Computed values

formula	symmetry	case	functional	remark	result	experimental value
BeCdHg2Te4	I-4, tetragonal	-	PBEsol	-	mean electron effective mass 0.04 electron masses	-
NiPSe	Pmn21, orthorhombic	-	PBEsol	-	density of states within about 0.2 eV of the Fermi level 0.540 states/eV per atom; shear modulus (Hill average) 55.55 GPa; Young's modulus (Hill average) 146.0 GPa; Poisson's ratio (Hill average) 0.314; longitudinal speed of sound in a polycrystal 5.813 km/s; transverse speed of sound in a polycrystal 3.026 km/s	-
smithsonite (ZnCO3)	R-3c	-	PBEsol	-	lowest optical phonon at the zone centre (negative if imaginary) 146.0 cm⁻¹; mean lattice thermal conductivity at 300 K 4.981 W/(m K); lattice thermal conductivity across the c axis at 300 K 4.880 W/(m K); lattice thermal conductivity along the c axis at 300 K 5.184 W/(m K); mean lattice thermal conductivity at 300 K with a single isotope of each element 5.054 W/(m K)	thermal conductivity = 3.31 W/(m K) (polycrystal, 99% dense, 308 K, measured on a machined disk), thermal conductivity = 2.56 W/(m K) (smithsonite, 298 K)
monoclinic NbTe2	C2/m, monoclinic	-	r2SCAN+D3(BJ)	-	volume 26.4 Å³ per atom	volume = 26.20 Å³/atom (diffraction)
TiIr2Ga	Fm-3m, cubic	-	rev-vdW-DF2	-	volume 14.5 Å³ per atom	-
monoclinic Cu2GeS3	Cc, monoclinic	+1.5% biaxial strain in the (001) plane	r2SCAN	-	longest distance from Ge to its first shell of neighbours 2.351 Å; strain normal to the (001) plane -0.976 %	-
Ca3SeC3	Cmmm	-	TM	-	volume 20.9 Å³ per atom	-
AgH3NBr	P21/m	-	r2SCAN	-	formation energy -0.45 eV per atom	-
Sr2AlAsO6	Fm-3m	-	PBEsol	-	density 5.792 g/cm³; mean distance to the nearest neighbour 2.018 Å; lattice constant a 7.536 Å; mean distance from the As site to its 6 nearest neighbours 1.848 Å	-
CsVOBrCl3	P1, triclinic	-1% biaxial strain in the (100) plane	PBEsol	doubtful	static dielectric constant 7.6	-
TaSi3CGe3	R3m	-	HSE12s+SOC	-	density of states within about 0.2 eV of the Fermi level 0.177 states/eV per atom	-
Ba4MgS5	R-3m	-	r2SCAN	-	hole mass (harmonic mean over directions) 0.862 m_e	-
AlGa3CO4	Cc, monoclinic	-	SevenNet-0+D3(BJ) (machine-learned potential)	-	formation energy -1.60 eV per atom	-
Mg3Pt6CoNi2	C2/m, monoclinic	-	LDA	-	calculated band gap 0.00 eV	-
ilmenite-type LiAsO3	R-3	-	SCAN	-	calculated smallest direct gap 4.612 eV	-
Cs3RbMg4Bi4	I4mm, tetragonal	-	PBEsol	doubtful	static dielectric constant 14.4	-
IrCu	R-3m, rhombohedral	-	PBEsol	-	bulk modulus 271 GPa	-
V6GaSb	Pm-3, cubic	-	r2SCAN	-	volume 14.2 Å³ per atom	-
CaInGa2	Cmcm, orthorhombic	-	r2SCAN+rVV10	-	formation energy -0.41 eV per atom	-
KSrRhH6	F-43m, cubic	-	PBEsol	without LO-TO splitting	highest zone-center phonon frequency 1882 cm⁻¹	-
Ti2Mo2Se5Te3	P3m1, trigonal	-	vdW-DF3-opt1	-	volume 22.7 Å³ per atom	-
Ba4Mg2PtAuSn4	Imm2	-	PBEsol	-	formation energy -0.61 eV per atom	-
Rb2Cu2HfS4	C222, orthorhombic	+3% uniaxial strain along [001], other dimensions held	r2SCAN	without LO-TO splitting	highest zone-center phonon frequency 384 cm⁻¹	-
Sn3InO	Pm-3m, cubic	-2% biaxial strain in the (001) plane	SevenNet-l3i5 (machine-learned potential)	-	volume 23.0 Å³ per atom	-
CuAl4Si	R-3m	on the lattice of PtAl4Si	HSE06	-	calculated band gap 0.00 eV	-
SnSi3	P3m1, trigonal	-0.75% biaxial strain in the (0001) plane	GFN1-xTB (tight binding)	-	energy relative to the unstrained cell 1.203 meV/atom; mean in-plane stress, positive in tension -1.107 GPa	-
SrP	P-6m2, hexagonal	on the lattice of CaP	HSE06	-	calculated band gap 1.19 eV	-
Tl4SbPBi2	I-4, tetragonal	-	HSE06	-	volume 36.1 Å³ per atom	-
ScInBiO2	I4mm, tetragonal	+2.4% biaxial strain in the (001) plane, other dimensions held	PBEsol	-	density of states within about 0.2 eV of the Fermi level 0.238 states/eV per atom; energy relative to the unstrained cell 12.60 meV/atom; mean in-plane stress, positive in tension 4.425 GPa	-
Al4PAsSb2	R3m, rhombohedral	-	r2SCAN	doubtful	mean electron effective mass 0.36 electron masses	-
BSe	R-3m, rhombohedral	at 1 GPa	HSE06+D3(BJ)	-	calculated smallest direct gap 3.876 eV	-
AgAlS2	P-4m2	at 1.5 GPa	r2SCAN+D3(BJ)-ATM	-	volume 20.5 Å³ per atom	AgAlS2 (P3m1) at ambient pressure: volume = 18.14 Å³/atom (diffraction)